DFT results

Within DFT-r2SCAN, Ta5C3As2 [R-3m] is found to have a density of electronic states g(E) within roughly 0.2 eV on either side of the Fermi level of 0.376 states/eV per atom.
tetragonal UAsTe [P4/nmm] was studied in PBEsol+SOC, where its density of electronic states g(E) within roughly 0.2 eV on either side of the Fermi level equals 1.885 states/eV per atom, its largest single-site spin moment (m$_{max}$) equals 1.720 μ_B and its maximum absolute m$_{orb}$ over all atomic sites equals 2.670 μ_B. Measurements on UAsTe (UGeTe type, I4/mmm) find an ordered moment of 1.6 μB (for U).
Within DFT (LDA), 1T-TaS2 [P-3m1] is found to have a density of electronic states g(E) within roughly 0.2 eV on either side of the Fermi level of 0.524 states/eV per atom, a Fermi velocity averaged over the Fermi surface of 5.116 10⁵ m/s, a Voigt–Reuss–Hill shear modulus of 50.50 GPa, a VRH-averaged elastic modulus E of 120.7 GPa, a C11 of 201.8 GPa and a C12 of 38.44 GPa.
Within MGGAC, Sc2Pb3Ge [Pm] is found to have a density of electronic states g(E) within roughly 0.2 eV on either side of the Fermi level of 0.474 states/eV per atom.
trigonal silver selenide Ag$_{2}$Se [P$\bar{3}$m1] was studied in DFT (LDA), where its density of electronic states g(E) within roughly 0.2 eV on either side of the Fermi level equals 0.296 states/eV per atom.
orthorhombic barium erbium nickel oxide BaEr$_{2}$NiO$_{5}$ [Immm] was studied in DFT-PBEsol, where its density of electronic states g(E) within roughly 0.2 eV on either side of the Fermi level equals 0.944 states/eV per atom, its spin polarisation of the electronic states near the Fermi level equals -91.65 % and its largest single-site spin moment (m$_{max}$) equals 2.756 μ_B. In the lab, it shows an ordered moment of 7.9 μB (for Er, 4 K, neutron powder diffraction).
Within BEEF-vdW, tetragonal Co$_{4}$ZnGa$_{3}$ intermetallic [P4/mmm] is found to have a density of electronic states g(E) within roughly 0.2 eV on either side of the Fermi level of 0.405 states/eV per atom.
cubic scandium palladium boride ScPd$_{3}$B [Pm$\bar{3}$m] was studied in PBEsol+U, where its density of electronic states g(E) within roughly 0.2 eV on either side of the Fermi level equals 0.746 states/eV per atom.
Within DFT-PBEsol, UFe2P2 [P4/nmm, no. 129] (biaxially strained by +0.5% in the (001) plane) is found to have a density of electronic states g(E) within roughly 0.2 eV on either side of the Fermi level of 1.008 states/eV per atom, a spin polarisation of the electronic states near the Fermi level of 41.21 %, a largest single-site spin moment (m$_{max}$) of 0.349 μ_B, an E(ε) − E(0) of 0.711 meV/atom and an average in-plane normal stress (+ tensile, − compressive) of 1.711 GPa.
Within DFT-r2SCAN, NbW2CN2 [Amm2] (-2% uniaxial strain along [100]) is found to have a density of electronic states g(E) within roughly 0.2 eV on either side of the Fermi level of 0.307 states/eV per atom, an E(ε) − E(0) of 10.86 meV/atom and an applied uniaxial stress (σ > 0 for tension) of -16.31 GPa.
cubic CmSe$_{2}$ [Fm$\bar{3}$m] was studied in rMS-RPBEl, where its density of electronic states g(E) within roughly 0.2 eV on either side of the Fermi level equals 0.622 states/eV per atom, its Fermi velocity averaged over the Fermi surface equals 3.939 10⁵ m/s, its spin polarisation of the electronic states near the Fermi level equals 39.62 % and its largest single-site spin moment (m$_{max}$) equals 6.703 μ_B.
orthorhombic Ti$_{5}$Cr intermetallic [Cmmm] (+3% shear, axes [001] and [010]) was studied in DFT-r2SCAN, where its density of electronic states g(E) within roughly 0.2 eV on either side of the Fermi level equals 1.123 states/eV per atom, its E(ε) − E(0) equals 2.158 meV/atom and its τ$_{shear}$ equals 1.420 GPa.